| compound | symmetry | system | method | computed energy band gap [eV] | measured |
|---|---|---|---|---|---|
| N1 W3 | P6_322 | at 12 GPa | vdW-DF3-opt2 | 0.00 | - |
| Ge1 O4 Sc2 | R-3m | at 1.5 GPa | LDA | 2.09 | - |
| Al1 Mo1 W6 | P4/mmm | - | LDA | 0.00 | - |
| chalcopyrite AuInS2 | - | - | r²SCAN | 0.00 | - |
| In6 La1 Ni3 Pt1 | Amm2 | - | GGA-PBEsol | 0.00 | - |
| As1 Cd4 In2 N8 P1 | Pm | in the unit cell of Zn4In2AsPN8 | HSE | 2.12 | - |
| cubic BaZrO3 | Pm-3m | - | GGA-PBEsol | 3.17 | band gap = 5.0 eV (perovskite, powder, optical spectroscopy) |
| NbPd2 | Immm | +2.4% biaxial strain in the (001) plane, other dimensions held | HSE | 0.00 | - |